[DFT-PBEsol] SnSiO₄ (P2, no. 3), +0.75% uniaxial strain along [010]: lattice constant a = 5.748 Å, lattice constant b = 5.022 Å, lattice constant c = 9.307 Å, density = 3.910 g/cm³, mean distance to the nearest neighbour = 1.716 Å, shortest distance from Sn to its first shell of neighbours = 1.929 Å
[DFT-PBEsol] RuIr₂NbO₈ (ruthenium iridium niobium oxide) (Cmm2, no. 35), +1% biaxial strain in the (001) plane, other dimensions held: density of states within about 0.4 eV of the Fermi level = 0.444 states/eV per atom, energy relative to the unstrained cell = 3.385 meV/atom, mean in-plane stress, positive in tension = 5.377 GPa
[DFT-PBEsol] RbKMg2F6 (P4/mmm), -1.6% biaxial strain in the (001) plane: lattice constant a = 3.956 Å, lattice constant c = 8.127 Å, density = 3.750 g/cm³, mean distance to the nearest neighbour = 2.153 Å, shortest distance from K to its first shell of neighbours = 2.797 Å, longest distance from K to its first shell of neighbours = 2.805 Å
[DFT (LDA)] strontiofluorite (strontium difluoride), +1% biaxial strain in the (110) plane: volume = 15.4 Å³/atom [experiment: unstrained SrF2 (Fm-3m): volume 16.26 Å³/atom (diffraction)]
[SevenNet-0 (machine-learned potential)] ZrTaSi4 (C2/m): shear modulus (Hill average) = 47.89 GPa, Young's modulus (Hill average) = 129.7 GPa, Poisson's ratio (Hill average) = 0.354, longitudinal speed of sound in a polycrystal = 5.623 km/s, transverse speed of sound in a polycrystal = 2.672 km/s, elastic Debye temperature = 356.2 K
[DFT-PBEsol] Gd-Au-Sn compound Gd₂AuSn₄ (P4̄m2, no. 115), +2.4% uniaxial strain along [100]: magnetic moment = 2.01 μB/atom
[DFT-PBE] GeSi3C3Sn (P3m1), +1.6% uniaxial strain along [11-20]: density of states within about 0.2 eV of the Fermi level = 0.122 states/eV per atom, energy relative to the unstrained cell = 2.291 meV/atom, uniaxial stress, positive in tension = 3.257 GPa
[PBE0@PBE] perovskite barium zirconium trisulfide, +3% biaxial strain in the (010) plane: theoretical band gap = 2.70 eV [experiment: unstrained BaZrS3 (Pnma): band gap 1.92 eV (single crystal, 295 K, band-to-band photoluminescence)]
[PET-MAD-S 1.6 (machine-learned potential)] YH₂F (P4/mmm, no. 123): formation energy = -1.65 eV/atom
[MACE-MPA-0 (machine-learned potential)] Rb2TeCl3Br3 (R3m), +3% uniaxial strain along [11-20]: energy relative to the unstrained cell = -1.552 meV/atom, uniaxial stress, positive in tension = 0.383 GPa
[DFT (LDA)] BaSrAs (barium strontium arsenide) (Imm2, no. 44): density of states within about 0.2 eV of the Fermi level = 0.429 states/eV per atom
[DFT (LDA)] Sm-Y-Cd-Zn compound Sm₂YCdZn₄ (R3̄m, no. 166), -3% uniaxial strain along [0001], other dimensions held: mean distance to the nearest neighbour = 2.866 Å, shortest distance from Y to its first shell of neighbours = 2.923 Å, longest distance from Y to its first shell of neighbours = 2.988 Å
[DFT-PBE] Ba₂LaCu₂TlO₇ (Pmm2, no. 25): volume = 15.5 Å³/atom
[HSE06@PBE] indium(II) telluride (C2/m, no. 12), -3% biaxial strain in the (001) plane (remark: doubtful: the step to a band edge, which was taken from another method's bands, may not hold here): theoretical band gap = 0.56 eV [experiment: unstrained InTe (I4/mcm): band gap 0.22 eV (polycrystal, optical absorption)]
[DFT-PBEsol] SnHfSiO₆ (P2, no. 3), at 1.5 GPa: volume = 19.6 Å³/atom
[optB88-vdW] zinc-blende GaAs (F-43m), +1.5% biaxial strain in the (001) plane (remark: without LO-TO splitting): highest zone-center phonon = 248 cm-1 [experiment: unstrained GaAs (F-43m): highest zone-centre phonon 268.2 cm⁻¹ (far-infrared ellipsometry)]
[PET-OMAD-S (machine-learned potential)] CdHgSSe (R3m, no. 160), +1.6% uniaxial strain along [0001]: lowest optical phonon at the zone centre (negative if imaginary) = 26.28 cm⁻¹
[rev-vdW-DF2] Al₂B₄N₅Sb (Amm2, no. 38): volume = 12.6 Å³/atom
[DFT-PBEsol] YScGaN₃ (yttrium scandium gallium nitride) (P3m1, no. 156), +2% uniaxial strain along [11-20], other dimensions held: mean distance to the nearest neighbour = 2.235 Å, shortest distance from Ga to its first shell of neighbours = 2.176 Å, longest distance from Ga to its first shell of neighbours = 2.258 Å
[PBE+D3] Sn₂GeSi (P4̄m2, no. 115), -1.5% biaxial strain in the (001) plane: energy relative to the unstrained cell = 3.623 meV/atom, mean in-plane stress, positive in tension = -1.391 GPa
[DFT-r2SCAN] Pb₂ZrHfO₆ (lead zirconium hafnium oxide) (Fm3̄m, no. 225): formation energy = -2.77 eV/atom
[PBE+D3(BJ)] InGaS₂ (indium gallium sulfide) (R3m, no. 160), -2% biaxial strain in the (0001) plane: lowest optical phonon at the zone centre (negative if imaginary) = 55.72 cm⁻¹
[DFT-PBE] TaReS₂Te₂ (Imm2, no. 44), -1.5% biaxial strain in the (010) plane: density of states within about 0.4 eV of the Fermi level = 0.486 states/eV per atom
[SCAN] body-centered cubic iridium (remark: doubtful: the cell isn't fully relaxed): magnetic moment = 0.00 μB/atom
[SevenNet-0 (machine-learned potential)] IrNiSi2 (Pmn21) (remark: doubtful: it relaxed to a cell whose proportions differ from the given one's by over 8%): bulk modulus = 168 GPa
[DFT-PBE] Hf₆CN₅ (P3̄m1, no. 164): lattice constant a = 3.222 Å, lattice constant c = 15.77 Å, density = 13.50 g/cm³, mean distance to the nearest neighbour = 2.268 Å
[DFT-r2SCAN] YBiO₂Te (I4mm, no. 107): hole mass (harmonic mean over directions) = 0.395 m_e
[DFT-PBEsol] Pd-Ni-Sn compound PdNiSn₂ (Pmn2₁, no. 31): theoretical band gap = 0.00 eV
[DFT-PBE] Pt₇GeSi (P3m1, no. 156): density of states within about 0.2 eV of the Fermi level = 0.498 states/eV per atom
[rSCAN] barium monoselenide (Fm3̄m, no. 225), on the lattice of BaTe: Poisson's ratio (Hill average) = 0.134, longitudinal speed of sound in a polycrystal = 2.919 km/s, transverse speed of sound in a polycrystal = 1.898 km/s, elastic Debye temperature = 175.1 K
[PET-OMAD-S+D3(BJ) (machine-learned potential)] HfZrCl₈ (hafnium zirconium chloride) (P2, no. 3), +1.5% biaxial strain in the (001) plane: energy relative to the unstrained cell = 1.294 meV/atom, mean in-plane stress, positive in tension = 0.508 GPa
[optB88-vdW] Hg-1223 (HgBa₂Ca₂Cu₃O₈), +2.4% uniaxial strain along [100] (remark: doubtful): density of states within about 0.4 eV of the Fermi level = 0.149 states/eV per atom